formula & symmetry & case & functional & remark & result & experiment \\
\hline
Ga$_3$P$_2$As & Cm, No. 8 & (010) face, 17.5-Å-thick slab & r²SCAN & - & ionization potential 5.4 eV & - \\
Ba$_2$H$_3$NO$_6$ & P-62m, No. 189 & neutral Ba monovacancy, 24 atoms per supercell & PBEsol & - & average outward relaxation of the first-neighbor shell around the defect -0.178 Å; maximum host-atom displacement 0.481 Å & - \\
MgP$_2$TiS$_6$ & C2, No. 5 & two-dimensional structure, 1 monolayer & r²SCAN & not the ground state & highest spin magnetic moment among all atomic sites 1.291 Bohr magnetons & - \\
ScTaGe4 & F222 & - & WC & doubtful: it includes the strain energy of another functional's geometry & formation enthalpy -0.4 eV atom⁻¹ & - \\
Al$_3$Ga$_4$Sb$_7$ & Cm, No. 8 & neutral Sb monovacancy (site 2 of 7), 42-atom cell, chemical potentials of the pure elements & PW91 & doubtful: it includes the strain energy of another functional's geometry & energy of formation 2.4 eV & - \\
MoSeTe & Pm & - & PBE+D3(BJ) & - & average spacing between adjacent layers 6.719 Å & - \\
Pb$_3$C$_2$Ge & P3m1, No. 156 & substitutional B impurity at the C site (site 2 of 2), 5.56% B doping & r²SCAN & - & N(E) within ~0.4 eV of E$_F$ 0.191 states/eV per atom & - \\
cuprostibite (dicopper antimonide) & - & (100) face, 4.0-Å-thick slab & vdW-DF2 & - & work function Φ 4.9 eV & - \\
CrB-type zirconium monosilicide & - & neutral N interstitial, supercell size: 24 atoms, chemical potential limit: Zr-rich & SevenNet-l3i5 (machine-learned potential) & - & energy of formation -0.3 eV & - \\
ordered PtGe$_{0.5}$Si$_{0.5}$ & - & (100) surface slab, ~7 Å thick ({110} of the parent tetragonal lattice) & PBEsol & - & N(E) within ~0.2 eV of E$_F$ 0.268 states/eV per atom & - \\
elemental sulfur & Pm-3m, No. 221 & - & SevenNet-l3i5 (machine-learned potential) & - & mean atomic volume 17 Å3/atom & S (Fddd): volume = 25.76 Å³/atom (298 K, diffraction) \\
VNbC & P2$_1$/m, No. 11 & (010) face, 7.5-Å-thick slab & PBEsol & - & N(E) within ~0.2 eV of E$_F$ 0.800 states/eV per atom & - \\
rhodochrosite (manganous carbonate) & - & - & PBEsol & - & highest spin magnetic moment among all atomic sites 4.450 Bohr magnetons & ordered moment = 5 μB (calcite, for Mn) \\
GeSb$_2$Se$_2$Te$_2$ & R-3m, No. 166 & substitutional Bi impurity at the Se site, sublattice concentration 1/8 & LAK & - & N(E) within ~0.4 eV of E$_F$ 0.348 states/eV per atom & - \\
B3NP2 & Imm2 & (100) surface, 7.5 Å film & vdW-DF-cx & - & electron affinity χ 4.8 eV & - \\
B2 TiCo & - & (110) face, 12.7-Å-thick slab & r²SCAN & doubtful & work function Φ 4.2 eV & - \\
ordered GaSe$_{0.75}$S$_{0.25}$ & - & two-dimensional structure & PBE & doubtful & electron affinity χ 4.0 eV & - \\
BiPdHf & I4mm, No. 107 & (110) face, 7.2-Å-thick slab & rev-vdW-DF2 & - & work function Φ 4.1 eV & - \\
ordered W$_{0.25}$Mo$_{0.75}$S$_2$ & P-6m2, No. 187 & - & PBE+D3(BJ) & - & unit-cell edge length a 3.149 Å; lattice parameter c 24.17 Å & - \\
CdPbTe$_2$ & R-3m, No. 166 & (11-20) face, 8.8-Å-thick slab & MACE-MPA-0 (machine-learned potential) & - & specific surface energy 0.1 J/m2 & - \\
manganese monoselenide & R-3m, No. 166 & substitutional Sb impurity at the Mn site, sublattice concentration 1/14 & PET-OMat-S (machine-learned potential) & - & energy of substitution 1.1 eV & - \\
AuLa & Cmcm, No. 63 & substitutional Li impurity at the Au site, -0.5% (001) epitaxial strain, dopant fraction 1/12 & vdW-DF & - & N(E) within ~0.4 eV of E$_F$ 0.889 states/eV per atom & - \\
tetragonal perovskite monostrontium ruthenate & I4/mcm, No. 140 & - & MACE-MPA-0 (machine-learned potential) & - & mean atomic volume 13 Å3/atom & SrRuO3 (Pnma): volume = 12.08 Å³/atom (diffraction) \\
orthorhombic platinum monosilicide & - & (010) face, 5.4-Å-thick slab & PBE & - & N(E) within ~0.2 eV of E$_F$ 0.402 states/eV per atom & - \\
C40 chromium disilicide & P6$_2$22, No. 180 & (0001) face, 8.4-Å-thick slab & PBEsol & doubtful & work function Φ 4.3 eV & CrSi2 (P6222): work function = 3.9 eV (approximate mid-value of reported values) \\
Nb3In & Pm-3n & - & PBE & - & mean atomic volume 19 Å3/atom & volume = 18.64 Å³/atom (diffraction) \\
ordered Ta$_{0.5}$Nb$_{0.5}$C & P4/mmm, No. 123 & - & LDA & - & formation enthalpy -0.7 eV atom⁻¹ & - \\
NbZrSi$_2$ & Pmc2$_1$, No. 26 & substitutional Sc impurity at the Zr site, 25% Sc doping & PBE & - & N(E) within ~0.4 eV of E$_F$ 0.452 states/eV per atom & - \\
Al$_6$Ag$_2$NiPt & Cm, No. 8 & - & LDA & - & formation enthalpy -0.5 eV atom⁻¹ & - \\
tungsten digermanide & I4/mmm, No. 139 & (100) face, 5.0-Å-thick slab & r²SCAN & - & work function Φ 4.8 eV & - \\
Si$_7$Ge$_4$Sn$_3$ & Cm, No. 8 & - & PBE & - & mean atomic volume 24 Å3/atom & - \\
NbS$_2$Cl$_2$ & C2/m, No. 12 & - & PBE+D3(BJ) & - & average spacing between adjacent layers 6.144 Å & - \\